RuSbTa (space group F-43m, No. 216) by LDA+SOC → aggregate compressional wave velocity V_P 5.054 km s⁻¹, transverse acoustic velocity v_T in polycrystalline form 2.534 km s⁻¹, Debye temperature from elastic constants 318.6 K
CuAu-I AlAs2Ga by optB88-vdW → aggregate compressional wave velocity V_P 5.226 km s⁻¹, transverse acoustic velocity v_T in polycrystalline form 3.066 km s⁻¹, Debye temperature from elastic constants 351.7 K
YZn (space group Pm-3m, No. 221), cell parameters taken from LaZn by MACE-MPA-0 (machine-learned potential) → aggregate compressional wave velocity V_P 3.496 km s⁻¹, transverse acoustic velocity v_T in polycrystalline form 2.121 km s⁻¹, Debye temperature from elastic constants 233.7 K [observed: YZn (Pm-3m): Debye temperature 307 K (from the elastic constants, on a single crystal)]
Ba2CoWO6 (space group Fm-3m) by MACE-MPA-0 (machine-learned potential) → aggregate compressional wave velocity V_P 4.719 km s⁻¹, transverse acoustic velocity v_T in polycrystalline form 2.146 km s⁻¹, Debye temperature from elastic constants 298.1 K
fcc titanium by DFT (PBEsol) → aggregate compressional wave velocity V_P 5.849 km s⁻¹, transverse acoustic velocity v_T in polycrystalline form 2.782 km s⁻¹, Debye temperature from elastic constants 364.6 K [observed: Ti (P63/mmc): longitudinal speed of sound 6.1 km/s (isotropic), transverse speed of sound 3.12 km/s (at room temperature), Debye temperature 420 K (low-temperature value)]
L12 PdPt3 by EAM (force field) → aggregate compressional wave velocity V_P 4.378 km s⁻¹, transverse acoustic velocity v_T in polycrystalline form 1.824 km s⁻¹, Debye temperature from elastic constants 249.7 K
AsGaIn2Sb2 (space group P3m1, No. 156) by DFT (PBE) (remark: doubtful: the k-mesh, or the interpolation on it, may be too coarse) → aggregate compressional wave velocity V_P 3.496 km s⁻¹, transverse acoustic velocity v_T in polycrystalline form 1.795 km s⁻¹, Debye temperature from elastic constants 188.4 K
NaPb3 (space group Pm-3m) by PET-MAD-S 1.6 (machine-learned potential) → aggregate compressional wave velocity V_P 2.321 km s⁻¹, transverse acoustic velocity v_T in polycrystalline form 1.136 km s⁻¹, Debye temperature from elastic constants 123.2 K